DFT results

Within r2SCAN's bands with HSE06's correction to the gap (with spin-orbit coupling), V2O5 (vanadium pentoxide) (#85) (temperature: 900, carriers: electrons, doping: 19) is found to have a theoretical band gap with spin-orbit coupling of 2.70 eV. In experiments on V2O5 (Pmmn), the band gap is 2.1 eV. Within HSE06, La8LuSc5Al2O24 (P-1) is found to have a theoretical band gap with spin-orbit coupling of 6.03 eV. Within HSE06, CaGe5P6SSe17 (#7) is found to have a theoretical band gap with spin-orbit coupling of 2.29 eV. Within r2SCANh, Li5Zr5Os4AlSn5 (I-4) is found to have a theoretical band gap with spin-orbit coupling of 0.78 eV, a density of 9.03 g/cm³ and an energy above competing phases of 72 meV/atom. Rb4LiSn8TeBr19 (P1) was studied in HSEsol, where its theoretical band gap with spin-orbit coupling equals 2.57 eV and its energy above competing phases equals 24 meV/atom. Within r2SCAN's bands with HSE06's correction to the gap (with spin-orbit coupling), Mg2As2Te2Se3 (P-3m1) (temperature: 600, carriers: electrons, doping: 19) is found to have a theoretical band gap with spin-orbit coupling of 1.19 eV. NbVTe2Cl6O2F8 (Pm) was studied in HSE06, where its theoretical band gap with spin-orbit coupling equals 4.23 eV. Within HSE06, Cl24Ge4PdRb6 (#12) is found to have a theoretical band gap with spin-orbit coupling of 2.85 eV. Within HSE06, MgSe8Zn7 (#216) is found to have a theoretical band gap with spin-orbit coupling of 2.28 eV, a density of 4.91 g/cm³ and an energy above competing phases of 8 meV/atom. Al5Ba2O16RbSi3 (#1) was studied in HSE06, where its theoretical band gap with spin-orbit coupling equals 6.11 eV. BeGeN2 (#92) was studied in derived from HSE06 and from r2SCAN's bands fitted to HSE06's (with spin-orbit coupling), where its theoretical band gap with spin-orbit coupling equals 4.93 eV. Experimentally, BeGeN2 (Pmc21) has a band gap of 4.9 eV (powder, diffuse reflectance). Within HSE06 (with r2SCAN's spin-orbit coupling added), Cd9Cs8Te15 (#8) (gap: HSE06, wavelength: 589, thickness: 500) is found to have a theoretical band gap with spin-orbit coupling of 1.00 eV and a theoretical excess of the least direct gap over the band gap with spin-orbit coupling of 0.05 eV. K7NaNb8O16F16 (P1) was studied in r2SCANh, where its theoretical band gap with spin-orbit coupling equals 4.32 eV and its energy above competing phases equals 1 meV/atom. Within r2SCAN+U, Na6Cu3Ti2SnO12 (C2/m) is found to have a theoretical band gap with spin-orbit coupling of 1.79 eV. Within HSE06, CoGa3Na4O8 (#166) is found to have a theoretical band gap with spin-orbit coupling of 4.31 eV. InO6Sc3 (#146) (temperature: 900, carriers: electrons, doping: 19) was studied in r2SCAN's bands with HSE06's correction to the gap (with spin-orbit coupling), where its theoretical band gap with spin-orbit coupling equals 5.66 eV. Al7N8Y (#156) was studied in HSE06, where its theoretical band gap with spin-orbit coupling equals 4.54 eV. Within r2SCAN's bands with HSE06's correction to the gap (with spin-orbit coupling), CdCu2P8 (#14) (temperature: 300, carriers: holes, doping: 19) is found to have a theoretical band gap with spin-orbit coupling of 1.29 eV. Within derived from HSE06 and from r2SCAN's bands fitted to HSE06's (with spin-orbit coupling), AlGa12InN14 (#25) (temperature: 300, bands: hse06, carriers: holes, doping: 19) is found to have a theoretical band gap with spin-orbit coupling of 2.54 eV. Within HSE06 (with r2SCAN's spin-orbit coupling added), InS (P63/mmc) (gap: HSE06, wavelength: 589, thickness: 500) is found to have a theoretical band gap with spin-orbit coupling of 1.63 eV and a theoretical excess of the least direct gap over the band gap with spin-orbit coupling of 0.00 eV. In the lab, InS (orthorhombic, Pnnm) shows a band gap of 2.07 eV (4.2 K). orthorhombic BeSiN2 (Pna21) (temperature: 300, bands: hse06, carriers: holes, doping: 19) was studied in derived from HSE06 and from r2SCAN's bands fitted to HSE06's (with spin-orbit coupling), where its theoretical band gap with spin-orbit coupling equals 6.50 eV. AlGa3O6 (#8) (temperature: 300, carriers: electrons, doping: 19) was studied in r2SCAN's bands with HSE06's correction to the gap (with spin-orbit coupling), where its theoretical band gap with spin-orbit coupling equals 4.56 eV. In the lab, Al0.5Ga1.5O3 (alloy, monoclinic beta, C2/m) shows a band gap of 5.15 eV (film, XPS energy loss onset). Within r2SCAN+U, Ba2Sr4PbFe4O10Cl6 (P4/mmm) is found to have a theoretical band gap with spin-orbit coupling of 1.84 eV. AgCu2PSe4 (#121) (temperature: 600, carriers: holes, doping: 19) was studied in r2SCAN's bands with HSE06's correction to the gap (with spin-orbit coupling), where its theoretical band gap with spin-orbit coupling equals 1.23 eV.